DFT results

Cu₃LiNi₃Sn (Amm2, orthorhombic), -0.8% (100) biaxial strain
functional: PBEsol
electronic density of states near the Fermi level (within about 0.2 eV): 0.478 states/eV per atom
strain energy per atom: 1.397 meV atom⁻¹
average in-plane stress (tensile positive): -2.313 GPa

Co₂FeMn (P2/m, monoclinic), +2% uniaxial deformation along [100]
functional: PBE
remark: doubtful
electronic density of states near the Fermi level (within about 0.2 eV): 0.974 states/eV per atom

GaP₂Sb (P3m1, trigonal), lattice parameters set to GaAlP₂ values
functional: PBE+D3(BJ)
electronic density of states near the Fermi level (within about 0.2 eV): 0.416 states/eV per atom

NbS₄Sn (C2/m, monoclinic)
functional: PBE+D3(BJ)
electronic density of states near the Fermi level (within about 0.2 eV): 0.411 states/eV per atom

B2 AuZn
functional: PBEsol
electronic density of states near the Fermi level (within about 0.2 eV): 0.231 states/eV per atom
average Fermi velocity: 14.83 10⁵ m/s
melting point: 845.2 K
measured: melting point 760 °C

HfO₄W (Cmmm, orthorhombic), pressurized to 8 GPa
functional: PBEsol
electronic density of states near the Fermi level (within about 0.2 eV): 0.672 states/eV per atom

Al₂CuIrPt₂ (P-4m2, tetragonal)
functional: PBEsol
remark: doubtful
electronic density of states near the Fermi level (within about 0.2 eV): 0.456 states/eV per atom

Li2AgNbO4 (P-6m2)
functional: PBEsol
electronic density of states near the Fermi level (within about 0.2 eV): 0.185 states/eV per atom

L12 Pd3Fe (Pm-3m)
functional: PBE
electronic density of states near the Fermi level (within about 0.2 eV): 0.901 states/eV per atom
average Fermi velocity: 2.754 10⁵ m/s
spin polarization around the Fermi energy: -52.37 %
arithmetic mean of the Voigt and Reuss shear moduli: 67.61 GPa
VRH Young's modulus: 179.0 GPa
elastic tensor component C11: 224.8 GPa
measured: C11 206 GPa (L12 ordered (Cu3Au type), 80 K)

CsCl-type AlRu
functional: r2SCAN
electronic density of states near the Fermi level (within about 0.2 eV): 0.757 states/eV per atom
average Fermi velocity: 5.816 10⁵ m/s

CTiW (P3m1, trigonal), +2% (10-10) biaxial strain
functional: TPSS
remark: doubtful
electronic density of states near the Fermi level (within about 0.2 eV): 0.284 states/eV per atom

HfN₂Zr (P4/mmm, tetragonal), pressurized to 3 GPa
functional: PBEsol
electronic density of states near the Fermi level (within about 0.2 eV): 0.303 states/eV per atom
average Fermi velocity: 10.23 10⁵ m/s

LaRu2BiO6 (R32)
functional: revTPSS
electronic density of states near the Fermi level (within about 0.2 eV): 0.474 states/eV per atom
spin polarization around the Fermi energy: -84.86 %
max. atomic spin moment ms: 0.757 Bohr magnetons

MoReSe₄ (P-6m2, hexagonal)
functional: SCAN
electronic density of states near the Fermi level (within about 0.2 eV): 0.508 states/eV per atom

MnPdTe₂ (P-3m1, trigonal), -0.5% uniaxial deformation along [0001]
functional: LDA
electronic density of states near the Fermi level (within about 0.2 eV): 0.552 states/eV per atom
spin polarization around the Fermi energy: 8.61 %
max. atomic spin moment ms: 3.604 Bohr magnetons

Mo₄Ru (I4/mmm, tetragonal)
functional: PBEsol
electronic density of states near the Fermi level (within about 0.2 eV): 0.858 states/eV per atom